AlBNP (P3m1, #156), biaxial ε_∥ = +2%, (0001) plane / r²SCAN / calculated minimum direct band gap: 1.474 eV
Cd2ZnSeTe2 (Imm2, #44), biaxial ε_∥ = +3%, (100) plane / DFT-LDA / calculated minimum direct band gap: 0.159 eV
BaCaF2Cl2 (P4mm) / PW91 / calculated minimum direct band gap: 5.020 eV
ordered In0.5Ga0.5Te (I222, #23), biaxial ε_∥ = +1%, (100) plane / GGA-PBE (remark: doubtful: the gap is so narrow that the bands may be crossed or inverted) / calculated minimum direct band gap: 0.108 eV
InBPAs (R3m, #160) / PBE0@PBE (remark: doubtful: the step to a band edge, which was taken from another method's bands, may not hold here) / calculated minimum direct band gap: 1.430 eV
Lu4Ti3O12 (R-3, #148) / HSE / calculated minimum direct band gap: 4.237 eV
cubic double perovskite Ba2BiTaO6 / HSE06@PBE / calculated minimum direct band gap: 3.861 eV; vs experiment: Ba2BiTaO6 (R-3): band gap 3.2 eV (film, 40 nm, optical absorption)
delta-GaSe (P6_3mc, #186) / PBE0@PBE / calculated minimum direct band gap: 2.152 eV; vs experiment: GaSe (P63mc): band gap 3.5 eV (film, 1 layer, 77 K, scanning tunnelling spectroscopy)
SnPtS2Se2 (Pm) / r²SCAN+rVV10 (remark: doubtful: the gap is so narrow that the bands may be crossed or inverted) / calculated minimum direct band gap: 0.270 eV
K5RbS6 (Amm2) / GGA-PBE / calculated minimum direct band gap: 1.730 eV
LaLuO2S (P3m1, #156) / GW (G0W0@PBE) (remark: doubtful) / calculated minimum direct band gap: 3.927 eV
Ga2AlAs3 (Imm2, #44) / GLLB-SC / calculated minimum direct band gap: 1.714 eV
ordered W0.5Mo0.5SSe (P3m1, #156) / HSE / calculated minimum direct band gap: 2.027 eV; vs experiment: W0.5Mo0.5SSe (alloy, P63/mmc): optical gap 1.74 eV (nanostructure, UV-Vis absorbance)
ordered Sn0.5Ge0.5O (P4/nmm, #129), biaxial ε_∥ = +3%, (001) plane / r²SCAN+rVV10 / calculated minimum direct band gap: 2.119 eV
MgGeZn2O4 (P3m1) / r²SCAN / calculated minimum direct band gap: 1.624 eV
ordered Ge0.125Si0.875 (Pm, #6), sheared by +3% between the [010] and [100] axes / PBE0@PBE / calculated minimum direct band gap: 1.541 eV